Relaxed structures from a DFT study of Mn on W's site in WO3 (P21/c)

They can include metastable forms and reference structures, such as a clean host or a free molecule. Learned potentials proposed many of the starting structures, and made any amorphous part.

A periodic cell (1 Mn, 48 O and 15 W atoms, charge -1, net moment 2 μB), relaxed in HSE06 with forces of up to 0.17 eV/Å left:
64
Lattice="0 -10.3897 0 10.5708 0 0.0118 5.0934 -5.1948 7.7434" pbc="T T T"
O 4.04 -6.73 0.038
O 9.196 -6.725 0.034
O 3.917 -1.56 0.014
O 9.296 -1.555 0.024
O 1.282 -8.903 0.086
W 6.542 -9.161 1.646
W 1.267 -3.968 1.645
O 7.799 -10.454 1.712
O 5.102 -10.242 1.694
O 2.49 -5.321 1.697
O 10.395 -5.062 1.704
W 6.516 -3.917 1.65
O 2.477 -10.528 1.825
O 10.408 -10.264 1.789
O 7.786 -5.238 1.8
O 5.105 -5.046 1.772
Mn 11.807 -9.165 1.894
O 5.398 -2.414 2.049
O 2.707 -7.935 2.088
O 10.64 -7.677 2.111
O 8.023 -2.651 2.082
W 3.829 -11.704 2.187
W 9.27 -11.711 2.204
O 7.961 -7.875 2.164
O 5.391 -7.645 2.155
W 3.889 -6.609 2.19
W 9.224 -6.581 2.203
O 2.741 -2.772 2.166
O 10.712 -2.47 2.17
O 6.49 -9.393 3.834
O 11.779 -9.317 3.815
O 11.782 -4.212 3.849
O 6.505 -4.066 3.849
O 3.941 -11.454 3.92
O 9.144 -11.442 3.934
O 3.846 -6.25 3.913
O 9.222 -6.228 3.924
W 6.455 -8.998 5.53
W 11.758 -9.016 5.543
W 11.733 -3.801 5.54
O 10.204 -13.2 5.584
O 12.9 -12.831 5.568
O 4.939 -7.99 5.583
O 10.222 -8.002 5.62
O 7.623 -7.64 5.554
O 12.903 -7.629 5.621
W 6.468 -3.835 5.559
O 4.931 -13.205 5.688
O 7.599 -12.837 5.74
O 13.216 -10.251 5.939
O 5.329 -10.574 6.041
O 10.628 -10.588 5.968
O 7.934 -10.246 6.013
O 5.34 -5.371 6.016
O 7.927 -5.061 5.961
O 13.218 -5.047 6.026
W 9.136 -11.599 6.07
W 14.435 -11.62 6.069
W 9.152 -6.426 6.056
W 14.408 -6.406 6.066
O 10.619 -5.384 6.056
O 11.682 -13.985 7.681
O 11.681 -8.876 7.654
O 6.413 -8.799 7.682

A periodic cell (1 Mn, 48 O and 15 W atoms, net moment 1 μB), relaxed in DD-RSH-CAM with forces of up to 0.23 eV/Å left:
64
Lattice="0 -10.3897 0 10.5708 0 0.0118 5.0934 -5.1948 7.7434" pbc="T T T"
O 3.893 -6.727 0.035
O 9.15 -6.603 0.038
O 3.929 -1.468 0.033
O 9.168 -1.537 0.032
O 1.489 -8.815 0.106
W 6.45 -3.947 1.649
O 10.529 -10.297 1.662
W 6.568 -9.148 1.665
O 5.145 -5.16 1.687
W 1.271 -3.959 1.653
O 5.247 -10.355 1.751
O 7.971 -10.36 1.8
O 2.548 -5.227 1.796
O 10.444 -5.081 1.766
O 2.57 -10.386 1.869
Mn 1.285 -9.034 1.928
O 7.831 -5.198 1.893
O 10.545 -7.731 1.988
O 5.331 -2.525 1.995
O 10.659 -2.414 2.026
O 7.881 -7.8 2.125
O 5.293 -7.742 2.054
O 2.666 -2.651 2.096
W 9.147 -11.803 2.216
W 3.818 -11.662 2.184
O 2.613 -7.821 2.227
W 3.888 -6.594 2.213
W 9.179 -6.537 2.201
O 7.928 -2.666 2.176
O 6.474 -9.304 3.838
O 11.663 -9.276 3.818
O 11.73 -4.072 3.83
O 3.96 -11.534 3.903
O 9.214 -11.493 3.913
O 3.966 -6.252 3.907
O 9.23 -6.312 3.917
O 6.353 -4.114 3.866
W 6.459 -9.001 5.535
W 11.758 -9.029 5.542
W 11.747 -3.807 5.534
O 7.685 -12.918 5.576
O 12.984 -12.919 5.622
O 7.674 -7.702 5.62
O 12.95 -7.722 5.585
W 6.48 -3.846 5.551
O 10.287 -13.132 5.693
O 4.988 -7.922 5.652
O 10.269 -7.946 5.724
O 5.026 -13.135 5.846
O 7.826 -10.336 5.937
O 13.107 -10.344 5.85
O 13.115 -5.152 5.916
O 7.826 -5.132 5.947
O 5.223 -10.49 5.992
O 10.506 -10.518 6.016
O 10.524 -5.312 5.998
W 9.101 -11.616 6.084
W 14.422 -11.621 6.08
W 9.15 -6.437 6.074
W 14.408 -6.413 6.085
O 5.232 -5.304 6.084
O 11.735 -14.093 7.706
O 6.424 -8.891 7.69
O 11.748 -8.921 7.686

A periodic cell (1 Mn, 48 O and 15 W atoms, charge -1, net moment 2 μB), relaxed in DD-RSH-CAM with forces of up to 0.20 eV/Å left:
64
Lattice="0 -10.3897 0 10.5708 0 0.0118 5.0934 -5.1948 7.7434" pbc="T T T"
O 4.013 -6.673 0.024
O 9.215 -6.672 0.029
O 3.927 -1.49 0.007
O 9.296 -1.487 0.01
O 1.285 -8.945 0.114
W 6.548 -9.162 1.649
W 1.267 -3.97 1.647
O 5.164 -10.292 1.744
O 10.461 -5.129 1.749
W 6.526 -3.922 1.654
O 7.849 -10.39 1.773
O 10.464 -10.322 1.816
O 2.549 -5.258 1.751
O 7.845 -5.175 1.841
O 5.171 -5.095 1.797
O 2.538 -10.463 1.875
Mn 11.812 -9.159 1.937
O 7.975 -2.584 2.034
O 5.343 -2.466 2.014
O 2.649 -7.879 2.057
O 7.898 -7.806 2.106
O 5.33 -7.692 2.089
O 10.573 -7.741 2.106
O 2.682 -2.706 2.11
O 10.646 -2.531 2.114
W 3.83 -11.697 2.194
W 9.273 -11.704 2.196
W 3.878 -6.611 2.182
W 9.221 -6.588 2.204
O 6.485 -9.316 3.839
O 11.775 -9.278 3.84
O 6.495 -4.012 3.845
O 3.938 -11.519 3.918
O 9.163 -11.5 3.921
O 3.86 -6.307 3.897
O 9.204 -6.285 3.917
O 11.777 -4.143 3.853
W 6.455 -8.997 5.532
W 6.477 -3.834 5.544
W 11.738 -3.801 5.543
O 10.264 -13.147 5.628
O 12.956 -12.889 5.621
W 11.766 -9.018 5.566
O 4.986 -7.945 5.624
O 7.67 -7.696 5.613
O 4.991 -13.158 5.729
O 10.276 -7.953 5.666
O 12.955 -7.689 5.656
O 7.659 -12.897 5.75
O 10.564 -10.534 5.948
O 13.161 -10.312 5.914
O 7.868 -5.117 5.915
O 5.272 -10.528 5.989
O 7.874 -10.308 5.954
O 5.286 -5.323 5.966
O 10.558 -5.333 6.001
O 13.165 -5.107 5.968
W 9.128 -11.595 6.061
W 14.43 -11.623 6.07
W 9.146 -6.427 6.053
W 14.409 -6.402 6.059
O 11.686 -14.063 7.685
O 6.407 -8.874 7.686
O 11.694 -8.922 7.662

A periodic cell (1 Mn, 48 O and 15 W atoms, charge -2, net moment 3 μB), relaxed in DD-RSH-CAM with forces of up to 0.19 eV/Å left:
64
Lattice="0 -10.3897 0 10.5708 0 0.0118 5.0934 -5.1948 7.7434" pbc="T T T"
O 4.071 -6.625 0.025
O 9.161 -6.626 0.021
O 6.59 -3.785 0.018
O 3.945 -1.511 0.014
O 9.29 -1.502 0.02
W 1.269 -3.961 1.648
O 5.16 -10.286 1.741
W 6.554 -9.154 1.65
Mn 1.272 -9.137 1.711
O 2.538 -5.252 1.743
O 10.452 -5.121 1.746
W 6.549 -3.913 1.744
O 2.543 -10.463 1.81
O 7.828 -10.418 1.753
O 10.462 -10.335 1.815
O 7.838 -5.214 1.927
O 5.163 -5.096 1.906
O 2.672 -7.867 1.967
O 10.582 -7.729 1.964
O 7.918 -7.841 2.106
O 5.339 -7.697 2.11
O 2.661 -2.693 2.109
O 7.965 -2.606 2.067
O 5.319 -2.466 2.057
O 10.63 -2.539 2.12
W 3.833 -11.69 2.179
W 9.284 -11.683 2.185
W 3.892 -6.599 2.182
W 9.233 -6.591 2.188
O 6.49 -9.332 3.838
O 11.785 -9.206 3.809
O 11.774 -4.149 3.849
O 3.911 -11.485 3.905
O 9.159 -11.471 3.909
O 3.789 -6.355 3.902
O 9.283 -6.36 3.91
O 6.493 -3.987 4.006
W 6.446 -8.99 5.53
W 11.765 -9.032 5.518
W 11.731 -3.8 5.539
O 10.253 -13.159 5.622
O 12.926 -12.87 5.613
O 4.966 -7.97 5.611
O 7.652 -7.683 5.607
W 6.482 -14.197 5.747
O 10.259 -7.991 5.702
O 12.924 -7.682 5.706
O 4.943 -13.137 5.755
O 7.677 -12.842 5.766
O 10.59 -10.551 5.903
O 13.164 -10.294 5.877
O 5.264 -5.378 5.923
O 7.923 -5.131 5.907
O 5.283 -10.533 5.994
O 7.898 -10.271 5.974
O 10.589 -5.354 6.006
O 13.168 -5.086 5.981
W 9.122 -11.584 6.058
W 14.431 -11.622 6.06
W 9.162 -6.438 6.058
W 14.39 -6.404 6.061
O 6.419 -14.2 7.704
O 11.679 -14.045 7.688
O 6.396 -8.861 7.684

A periodic cell (1 Mn, 48 O and 15 W atoms, charge -3, net moment 4 μB), relaxed in DD-RSH-CAM with forces of up to 0.18 eV/Å left:
64
Lattice="0 -10.3897 0 10.5708 0 0.0118 5.0934 -5.1948 7.7434" pbc="T T T"
O 4.111 -6.606 0.034
O 9.15 -6.601 0.037
O 6.563 -3.798 0.031
O 3.955 -1.507 0.026
O 9.307 -1.506 0.033
O 7.826 -10.42 1.745
W 6.551 -9.155 1.66
Mn 1.275 -9.105 1.716
O 2.535 -5.257 1.735
W 1.272 -3.962 1.658
O 2.538 -10.458 1.797
O 5.154 -10.284 1.755
O 10.458 -10.324 1.826
O 10.447 -5.11 1.758
W 6.551 -3.891 1.753
O 2.677 -7.865 1.931
O 7.83 -5.217 1.934
O 5.154 -5.094 1.938
O 10.592 -7.718 1.954
O 7.949 -2.603 2.049
O 7.927 -7.847 2.097
O 5.349 -7.696 2.122
O 2.652 -2.693 2.106
O 5.307 -2.464 2.062
O 10.619 -2.539 2.133
W 3.819 -11.678 2.175
W 9.293 -11.67 2.181
W 3.903 -6.587 2.174
W 9.224 -6.583 2.179
O 6.508 -9.33 3.83
O 11.793 -9.189 3.77
O 11.793 -4.148 3.841
O 3.888 -11.478 3.895
O 9.139 -11.48 3.898
O 3.77 -6.373 3.89
O 9.269 -6.358 3.898
O 6.499 -3.962 4.004
W 6.468 -9.075 5.54
W 11.742 -9.106 5.492
W 11.753 -3.884 5.549
O 10.329 -13.091 5.635
O 12.972 -12.888 5.637
O 5.038 -7.901 5.628
O 7.694 -7.697 5.631
O 10.332 -7.909 5.699
O 12.951 -7.7 5.732
O 5.011 -13.054 5.774
O 7.716 -12.859 5.802
O 10.553 -10.492 5.84
W 6.451 -3.905 5.755
O 13.154 -10.275 5.865
O 5.208 -5.325 5.894
O 7.909 -5.127 5.915
O 5.241 -10.474 5.959
O 7.889 -10.273 5.965
O 10.541 -5.296 5.971
O 13.156 -5.097 5.978
W 9.095 -11.683 6.056
W 14.395 -11.673 6.063
W 9.126 -6.492 6.058
W 14.366 -6.505 6.062
O 6.399 -14.208 7.717
O 11.672 -14.054 7.701
O 6.395 -8.861 7.7

A periodic cell (1 Mn, 48 O and 15 W atoms, charge -4, net moment 3 μB), relaxed in DD-RSH-CAM with forces of up to 0.11 eV/Å left:
64
Lattice="0 -10.3897 0 10.5708 0 0.0118 5.0934 -5.1948 7.7434" pbc="T T T"
O 4.101 -6.621 0.025
O 9.152 -6.619 0.026
O 6.572 -3.801 0.03
O 3.945 -1.508 0.023
O 9.307 -1.509 0.032
Mn 1.276 -9.082 1.722
W 6.566 -9.121 1.673
O 2.525 -5.252 1.744
W 1.281 -3.928 1.672
O 2.573 -10.478 1.795
O 7.801 -10.451 1.754
O 5.171 -10.289 1.764
O 10.411 -10.337 1.831
O 10.439 -5.097 1.763
W 6.553 -3.881 1.772
O 2.708 -7.836 1.931
O 7.81 -5.255 1.916
O 5.142 -5.101 1.921
O 10.551 -7.696 1.96
O 7.949 -2.635 2.047
O 5.307 -2.482 2.045
O 7.925 -7.866 2.108
O 5.354 -7.704 2.131
O 2.654 -2.696 2.119
O 10.612 -2.547 2.139
W 3.837 -11.647 2.177
W 9.283 -11.648 2.184
W 3.903 -6.569 2.183
W 9.236 -6.549 2.186
O 6.509 -9.343 3.845
O 11.794 -9.185 3.801
O 3.902 -11.466 3.905
O 9.132 -11.479 3.91
O 3.769 -6.366 3.906
O 9.269 -6.345 3.913
O 11.791 -4.161 3.852
O 6.507 -3.97 3.959
W 11.738 -9.105 5.52
O 10.317 -13.114 5.64
O 12.953 -12.876 5.632
W 6.467 -9.08 5.552
O 5.021 -7.927 5.634
O 7.678 -7.688 5.631
W 11.751 -3.888 5.558
O 4.986 -13.066 5.721
O 10.314 -7.926 5.708
O 12.936 -7.685 5.746
O 7.707 -12.835 5.753
W 6.445 -3.899 5.757
O 10.567 -10.514 5.852
O 13.173 -10.265 5.873
O 5.216 -5.352 5.866
O 7.934 -5.119 5.88
W 9.092 -11.688 6.047
O 5.262 -10.494 5.981
O 7.904 -10.257 5.98
O 10.561 -5.315 5.99
O 13.172 -5.084 5.988
W 14.397 -11.677 6.052
W 9.121 -6.487 6.052
W 14.372 -6.504 6.056
O 6.414 -14.204 7.603
O 11.682 -14.046 7.705
O 6.4 -8.847 7.705

A periodic cell (1 Mn, 48 O and 15 W atoms, charge -4, net moment 5 μB), relaxed in DD-RSH-CAM with forces of up to 0.17 eV/Å left:
64
Lattice="0 -10.3897 0 10.5708 0 0.0118 5.0934 -5.1948 7.7434" pbc="T T T"
O 3.998 -6.719 0.018
O 9.252 -6.732 0.016
O 3.903 -1.459 0.021
O 9.38 -1.45 0.026
O 6.57 -3.751 0.088
W 6.557 -9.153 1.667
O 2.503 -5.275 1.734
O 10.415 -5.066 1.75
W 1.271 -3.955 1.663
O 2.522 -10.49 1.769
O 7.797 -10.453 1.751
O 5.143 -10.271 1.754
O 10.407 -10.281 1.821
Mn 1.261 -9.067 1.799
O 7.826 -5.264 1.847
O 5.112 -5.107 1.877
W 6.539 -3.871 1.865
O 2.701 -7.866 1.983
O 10.596 -7.649 2.029
O 8.007 -2.612 2.044
O 5.31 -2.439 2.049
O 7.938 -7.875 2.107
O 5.364 -7.692 2.127
O 2.684 -2.719 2.124
O 10.669 -2.499 2.142
W 3.798 -11.653 2.178
W 9.311 -11.652 2.19
W 3.913 -6.582 2.177
W 9.205 -6.555 2.188
O 6.508 -9.345 3.836
O 11.79 -4.164 3.842
O 6.54 -3.989 3.805
O 3.841 -11.405 3.897
O 9.195 -11.428 3.91
O 3.76 -6.371 3.895
O 9.243 -6.335 3.908
O 11.796 -9.254 3.998
W 6.476 -9.093 5.546
O 4.983 -13.071 5.561
O 10.321 -13.113 5.636
O 12.95 -12.875 5.629
O 7.709 -12.837 5.601
O 5.023 -7.931 5.633
O 7.674 -7.692 5.629
W 11.76 -3.898 5.551
W 11.732 -9.13 5.698
W 6.439 -3.908 5.717
O 10.297 -7.91 5.764
O 12.954 -7.68 5.826
O 5.229 -5.342 5.774
O 7.917 -5.112 5.809
W 9.078 -11.72 6.041
W 14.412 -11.699 6.048
O 5.271 -10.507 5.97
O 10.54 -10.53 5.998
O 7.894 -10.269 5.98
O 13.188 -10.288 6.014
W 9.116 -6.489 6.048
W 14.378 -6.517 6.048
O 10.552 -5.306 5.981
O 13.176 -5.079 5.978
O 6.423 -14.115 7.463
O 11.681 -14.052 7.704
O 6.4 -8.848 7.702

A periodic cell (1 Mn, 48 O and 15 W atoms, charge -5, net moment 4 μB), relaxed in DD-RSH-CAM with forces of up to 0.16 eV/Å left:
64
Lattice="0 -10.3897 0 10.5708 0 0.0118 5.0934 -5.1948 7.7434" pbc="T T T"
O 4.128 -6.594 0.036
O 9.156 -6.629 0.046
O 6.543 -3.732 0.011
O 4.016 -1.593 0.039
O 9.32 -1.521 0.038
O 2.512 -10.666 1.731
W 6.544 -9.18 1.688
Mn 1.256 -9.063 1.703
O 2.426 -5.351 1.743
W 1.259 -3.98 1.682
W 6.539 -3.851 1.741
O 7.721 -10.528 1.767
O 5.085 -10.22 1.763
O 10.285 -10.237 1.795
O 10.323 -4.951 1.769
O 2.822 -7.904 1.925
O 7.715 -5.283 1.856
O 5.076 -5 1.894
O 8.056 -2.705 2.024
O 8.001 -7.94 2.124
O 5.447 -7.617 2.138
O 10.626 -7.451 2.069
O 5.443 -2.392 2.093
O 10.759 -2.417 2.148
W 3.812 -11.725 2.182
W 9.316 -11.679 2.173
W 3.95 -6.575 2.167
W 9.155 -6.534 2.213
O 2.786 -2.842 2.151
O 11.817 -9.213 3.73
O 6.491 -9.351 3.835
O 11.772 -4.17 3.844
O 3.866 -11.464 3.902
O 9.138 -11.493 3.896
O 3.793 -6.344 3.884
O 9.134 -6.256 3.93
O 6.533 -3.989 3.976
W 11.75 -9.096 5.456
O 12.992 -12.926 5.644
W 6.468 -9.123 5.555
O 5.065 -7.883 5.636
O 10.356 -7.865 5.61
O 7.715 -7.736 5.641
W 11.753 -3.932 5.563
O 10.369 -13.064 5.658
O 5.029 -13.021 5.716
O 12.987 -7.723 5.698
O 7.761 -12.883 5.767
O 10.521 -10.444 5.827
W 6.46 -3.895 5.76
O 13.112 -10.303 5.874
O 5.181 -5.298 5.884
W 9.124 -11.702 6.046
O 5.21 -10.453 5.981
O 7.859 -10.308 5.972
O 10.509 -5.276 5.989
O 7.871 -5.163 5.991
O 13.129 -5.133 5.987
W 14.374 -11.697 6.065
W 9.103 -6.517 6.068
W 14.398 -6.523 6.056
O 6.376 -14.141 7.644
O 11.689 -14.061 7.727
O 6.414 -8.855 7.722

A periodic cell (1 Mn, 48 O and 15 W atoms, charge +1, net moment 4 μB), relaxed in DD-RSH-CAM with forces of up to 0.22 eV/Å left:
64
Lattice="0 -10.3897 0 10.5708 0 0.0118 5.0934 -5.1948 7.7434" pbc="T T T"
O 3.836 -6.746 0.041
O 3.942 -1.453 0.033
O 9.14 -1.535 0.035
O 9.287 -6.672 0.074
O 1.141 -9.134 0.263
O 10.87 -9.869 0.852
O 5.078 -5.102 1.591
W 6.49 -4.021 1.603
W 6.555 -9.063 1.687
W 1.242 -3.874 1.674
O 8.078 -10.357 1.808
O 5.302 -10.325 1.788
O 7.769 -5.247 1.79
O 10.401 -5.001 1.792
O 2.636 -10.387 1.918
O 2.491 -5.25 1.858
O 5.385 -7.65 2.004
O 5.338 -2.507 2.002
O 10.663 -2.287 1.957
Mn 1.474 -9.052 2.117
O 8.016 -7.833 2.121
O 2.673 -2.656 2.115
W 9.037 -11.85 2.23
W 3.911 -11.72 2.221
O 10.717 -7.661 2.185
W 9.305 -6.581 2.226
W 3.88 -6.495 2.204
O 7.891 -2.74 2.249
O 2.758 -7.868 2.299
O 6.501 -9.267 3.832
O 6.346 -4.171 3.765
O 11.703 -4.013 3.839
O 3.985 -11.549 3.937
O 9.211 -11.531 3.921
O 11.661 -9.442 3.86
O 9.194 -6.254 3.92
O 4.023 -6.212 3.892
W 6.421 -3.877 5.442
W 6.474 -9.009 5.533
O 12.969 -7.758 5.53
O 7.638 -12.976 5.624
W 11.724 -9.025 5.589
O 7.695 -7.718 5.644
W 11.75 -3.804 5.551
O 10.278 -13.136 5.733
O 12.987 -12.922 5.662
O 4.995 -7.942 5.671
O 10.295 -7.932 5.673
O 5.009 -13.181 5.758
O 7.821 -10.361 5.917
O 13.113 -5.179 5.883
O 5.251 -10.512 5.988
O 13.127 -10.36 5.954
O 5.233 -5.334 6.044
O 10.517 -5.303 5.996
O 7.795 -5.133 5.956
W 9.094 -11.64 6.094
W 14.425 -11.611 6.107
O 10.491 -10.522 6.071
W 9.113 -6.393 6.08
W 14.393 -6.442 6.081
O 11.77 -14.107 7.721
O 6.44 -8.896 7.711
O 11.768 -8.86 7.653

A periodic cell (1 Mn, 48 O and 15 W atoms, charge -1, net moment 4 μB), relaxed in DD-RSH-CAM with forces of up to 0.16 eV/Å left:
64
Lattice="0 -10.3897 0 10.5708 0 0.0118 5.0934 -5.1948 7.7434" pbc="T T T"
O 9.205 -6.657 0.03
O 4.037 -6.648 0.025
O 3.918 -1.475 0.009
O 9.303 -1.473 0.012
O 1.295 -9.002 0.083
W 6.548 -9.165 1.649
W 1.269 -3.972 1.647
O 5.162 -10.292 1.745
O 10.45 -5.112 1.749
W 6.521 -3.928 1.667
O 7.85 -10.394 1.765
O 10.475 -10.305 1.805
O 2.536 -5.269 1.752
O 5.159 -5.093 1.829
O 2.538 -10.472 1.908
Mn 11.816 -9.164 1.946
O 7.833 -5.182 1.862
O 2.653 -7.888 2.008
O 7.984 -2.592 2.023
O 5.35 -2.462 2.005
O 7.907 -7.814 2.101
O 5.332 -7.692 2.089
O 10.583 -7.729 2.084
O 2.69 -2.716 2.107
O 10.657 -2.515 2.105
W 3.831 -11.705 2.198
W 9.269 -11.713 2.19
W 3.879 -6.615 2.177
W 9.222 -6.589 2.204
O 6.484 -9.314 3.838
O 11.775 -9.241 3.836
O 3.95 -11.531 3.92
O 9.163 -11.498 3.91
O 3.833 -6.339 3.894
O 9.22 -6.305 3.917
O 11.773 -4.135 3.851
O 6.501 -3.979 3.865
W 6.454 -8.994 5.531
W 11.734 -3.798 5.541
O 10.25 -13.154 5.627
O 12.939 -12.879 5.625
W 11.764 -9.016 5.566
O 4.982 -7.947 5.628
O 7.666 -7.694 5.614
W 6.472 -3.827 5.571
O 4.974 -13.158 5.736
O 10.271 -7.96 5.686
O 12.947 -7.684 5.687
O 7.65 -12.887 5.79
O 10.574 -10.541 5.925
O 7.884 -10.302 5.949
O 13.165 -10.305 5.895
O 7.879 -5.115 5.894
O 5.277 -10.53 5.992
O 5.288 -5.329 5.95
O 10.568 -5.34 6.001
O 13.171 -5.099 5.962
W 9.129 -11.594 6.06
W 14.433 -11.62 6.069
W 9.144 -6.42 6.054
W 14.405 -6.399 6.057
O 11.684 -14.063 7.684
O 11.686 -8.953 7.675
O 6.412 -8.878 7.684

A periodic cell (48 O and 16 W atoms), relaxed in HSE06 with forces of up to 0.18 eV/Å left:
64
Lattice="0 -10.3897 0 10.5708 0 0.0118 5.0934 -5.1948 7.7434" pbc="T T T"
O 3.985 -6.774 0.049
O 9.252 -6.778 0.058
O 3.962 -1.58 0.052
O 9.277 -1.575 0.058
O 2.465 -10.523 1.739
O 7.753 -10.523 1.735
O 5.062 -10.226 1.719
O 10.344 -10.226 1.739
W 1.242 -9.182 1.663
W 6.534 -9.189 1.667
O 2.47 -5.329 1.725
O 7.753 -5.326 1.744
O 5.062 -5.034 1.724
O 10.352 -5.033 1.72
W 1.251 -3.993 1.66
W 6.528 -3.987 1.669
O 2.741 -7.946 2.139
O 10.718 -7.614 2.149
O 8.027 -2.75 2.143
O 5.429 -2.418 2.138
W 3.916 -11.786 2.212
W 9.212 -11.792 2.217
O 8.026 -7.943 2.164
O 5.429 -7.617 2.152
W 3.924 -6.597 2.209
W 9.204 -6.591 2.216
O 2.74 -2.751 2.163
O 10.716 -2.423 2.161
O 6.49 -9.385 3.833
O 11.778 -9.37 3.84
O 6.491 -4.174 3.829
O 11.775 -4.191 3.839
O 3.892 -11.422 3.917
O 9.158 -11.432 3.922
O 3.868 -6.238 3.913
O 9.179 -6.229 3.921
W 6.461 -9.015 5.536
W 11.731 -9.022 5.549
W 6.446 -3.825 5.539
W 11.748 -3.823 5.543
O 4.95 -13.177 5.606
O 10.239 -13.183 5.611
O 7.641 -12.869 5.61
O 12.929 -12.869 5.59
O 4.953 -7.986 5.602
O 10.233 -7.983 5.607
O 7.641 -7.669 5.582
O 12.927 -7.676 5.615
O 5.303 -10.565 6.042
O 10.584 -10.568 6.022
O 7.894 -10.287 6.019
O 13.18 -10.29 6.02
O 5.299 -5.373 6.005
O 10.589 -5.375 6.046
O 7.897 -5.092 6.003
O 13.179 -5.097 6.026
W 9.121 -11.628 6.085
W 14.416 -11.614 6.097
W 9.129 -6.42 6.089
W 14.408 -6.435 6.091
O 6.39 -14.034 7.696
O 11.689 -14.02 7.707
O 6.406 -8.821 7.7
O 11.68 -8.832 7.703

A periodic cell (48 O and 16 W atoms), relaxed in DD-RSH-CAM with forces of up to 0.11 eV/Å left:
64
Lattice="0 -10.3897 0 10.5708 0 0.0118 5.0934 -5.1948 7.7434" pbc="T T T"
O 3.881 -6.699 0.028
O 9.226 -6.695 0.04
O 3.943 -1.504 0.036
O 9.16 -1.505 0.034
W 1.265 -9.19 1.648
O 5.145 -10.281 1.729
O 10.44 -10.291 1.691
W 6.441 -9.058 1.665
O 5.156 -5.091 1.695
O 10.437 -5.094 1.739
W 6.554 -3.993 1.661
W 1.156 -3.865 1.659
O 2.556 -10.443 1.807
O 2.537 -5.219 1.847
O 7.85 -5.247 1.821
O 7.815 -10.412 1.856
O 5.353 -7.633 2.004
O 10.638 -2.446 2.008
O 7.97 -7.867 2.119
O 10.665 -7.678 2.063
O 2.686 -2.675 2.114
O 5.382 -2.474 2.074
W 3.93 -11.789 2.2
W 9.084 -11.676 2.197
O 2.677 -7.867 2.167
W 9.216 -6.594 2.206
W 3.797 -6.483 2.196
O 7.966 -2.668 2.172
O 6.418 -9.265 3.826
O 11.702 -9.334 3.837
O 6.418 -4.14 3.839
O 11.708 -4.074 3.831
O 3.928 -11.49 3.901
O 9.239 -11.453 3.899
O 3.95 -6.258 3.898
O 9.223 -6.306 3.906
W 6.489 -9.036 5.533
W 11.75 -9.013 5.53
W 6.464 -3.816 5.532
W 11.773 -3.841 5.538
O 7.703 -12.935 5.567
O 12.988 -12.93 5.618
O 7.709 -7.74 5.612
O 12.989 -7.741 5.568
O 5.016 -13.107 5.678
O 10.298 -13.105 5.699
O 5.017 -7.905 5.699
O 10.304 -7.915 5.689
O 7.801 -10.371 5.884
O 13.09 -10.364 5.932
O 7.807 -5.173 5.925
O 13.088 -5.172 5.893
O 5.205 -10.477 5.995
O 10.491 -10.48 6.048
O 10.493 -5.286 6.003
W 9.143 -11.638 6.075
W 14.405 -11.615 6.082
W 9.119 -6.419 6.078
W 14.429 -6.442 6.081
O 5.203 -5.282 6.05
O 6.484 -14.068 7.698
O 11.72 -14.082 7.701
O 6.436 -8.892 7.696
O 11.764 -8.873 7.713

A periodic cell (1 Mn, 48 O and 15 W atoms, charge +1, net moment 2 μB), relaxed in HSE06 with forces of up to 0.30 eV/Å left:
64
Lattice="0 -10.3897 0 10.5708 0 0.0118 5.0934 -5.1948 7.7434" pbc="T T T"
O 3.806 -6.829 0.033
O 9.172 -1.577 0.047
O 9.293 -6.743 0.093
O 3.903 -1.514 0.05
O 1.143 -9.026 0.262
O 10.739 -9.665 0.765
O 5.021 -5.06 1.533
W 6.468 -4.02 1.608
O 5.217 -10.269 1.727
W 6.516 -9.03 1.679
O 7.734 -5.289 1.734
O 10.36 -4.958 1.738
W 1.207 -3.831 1.672
O 8.007 -10.418 1.779
O 2.431 -5.331 1.839
O 2.526 -10.479 1.895
O 5.443 -7.588 2
O 10.722 -2.252 1.963
Mn 1.461 -9.053 2.136
O 5.392 -2.46 2.063
W 9.029 -11.845 2.224
W 3.898 -11.718 2.226
O 8.062 -7.887 2.179
W 9.3 -6.576 2.24
W 3.829 -6.477 2.198
O 2.732 -2.739 2.177
O 2.851 -7.97 2.349
O 10.776 -7.599 2.269
O 7.956 -2.805 2.326
O 6.331 -4.256 3.744
O 6.491 -9.334 3.808
O 11.705 -4.08 3.829
O 3.973 -11.471 3.948
O 9.267 -11.467 3.91
O 11.644 -9.485 3.881
O 4.022 -6.174 3.897
O 9.171 -6.162 3.936
W 6.423 -3.859 5.416
O 7.608 -12.916 5.506
W 6.546 -9.075 5.529
O 12.927 -7.71 5.498
O 12.962 -12.876 5.6
W 11.706 -9.003 5.605
O 10.229 -7.955 5.649
O 7.639 -7.653 5.574
W 11.828 -3.87 5.554
O 4.968 -13.216 5.72
O 10.256 -13.186 5.709
O 4.956 -8.006 5.663
O 7.881 -10.326 5.905
O 13.156 -5.158 5.895
O 5.293 -10.549 6.034
O 13.157 -10.307 6.028
O 7.819 -5.055 6.033
W 9.169 -11.713 6.085
W 14.416 -11.602 6.121
O 10.536 -10.557 6.149
W 14.472 -6.511 6.072
W 9.094 -6.38 6.092
O 5.287 -5.376 6.061
O 10.544 -5.334 6.057
O 11.798 -14.056 7.699
O 6.484 -8.853 7.698
O 11.759 -8.768 7.66
